DFT results

CoSi2 [I4/mcm] / r2SCAN / volume 11.8 A^3/atom [lab value: CoSi2 (Fm-3m): volume 12.87 Å³/atom (diffraction)]
Mg2CdZnTe4 [Pm] / HSE06 / volume 32.8 A^3/atom
VTiTaC3 [Imm2] / r2SCAN / volume 10.1 A^3/atom
V4AuAlB2 [P-6m2] / LDA / volume 12.1 A^3/atom
GeO2 [I4_1/amd] / SevenNet-l3i5 (machine-learned potential) / volume 10.9 A^3/atom [lab value: GeO2 (P42/mnm): volume 9.26 Å³/atom (diffraction)]
Ga2Te5 [I4/m] / PET-OMat-S (machine-learned potential) / volume 33.9 A^3/atom
Zr2NbPtS8 [Imm2] / HSE06+D3(BJ) / volume 19.5 A^3/atom
ZnNbF6 [Fm-3m], -1.5% (001) biaxial strain / PET-MAD-S 1.6 (machine-learned potential) / volume 15.5 A^3/atom
Cd2Zn2Se3Te [C2], +1% biaxial strain in the (001) plane / PET-MAD-S 1.6 (machine-learned potential) / volume 27.3 A^3/atom
Ga2Al2PAs3 [P3m1] / HSE06 / volume 22.3 A^3/atom
Al3NbMo4 [P4/mmm], -1% (100) biaxial strain / PET-OMat-S (machine-learned potential) / volume 15.7 A^3/atom
MgPd5Al4 [P4/mmm] / OFR2 / volume 14.4 A^3/atom
SrBiSeS [R3m] / mBEEF / volume 28.7 A^3/atom
Ti2V2C3N [R-3m] / HSE06 / volume 9.1 A^3/atom
C8H4As2 [P2_1/c] / r²SCAN+D3(BJ) / volume 14.8 A^3/atom
HfZrTiSe6 [P312], +1% biaxial strain in the (0001) plane / HSE06+D3 / volume 25.0 A^3/atom
Y4RuNi3 [P4/mmm] / PBEsol / volume 18.6 A^3/atom
BaNiS3 [P6_3/mmc] / PET-OMAD-S (machine-learned potential) / volume 20.3 A^3/atom
LiCaLuF6 [P3], +0.8% uniaxial strain along [1-100] / r2SCAN / volume 11.2 A^3/atom
A15 V3Co, -2% (110) biaxial strain / MEAM (force field) / volume 12.6 A^3/atom
half-Heusler YNiSb, -1.6% (001) biaxial strain / SCAN / volume 20.2 A^3/atom [lab value: unstrained YNiSb (F-43m): volume 20.96 Å³/atom (diffraction)]
Rb2GeBr2I2 [I4/mmm], +2% (001) biaxial strain / PET-OMat-S (machine-learned potential) / volume 42.8 A^3/atom
FeCo2Ga4 [I4/mmm], +1.2% (001) biaxial strain / PBEsol / volume 12.9 A^3/atom
Hg2Cd3Se3Te2 [Cm] / HSE06 / volume 31.6 A^3/atom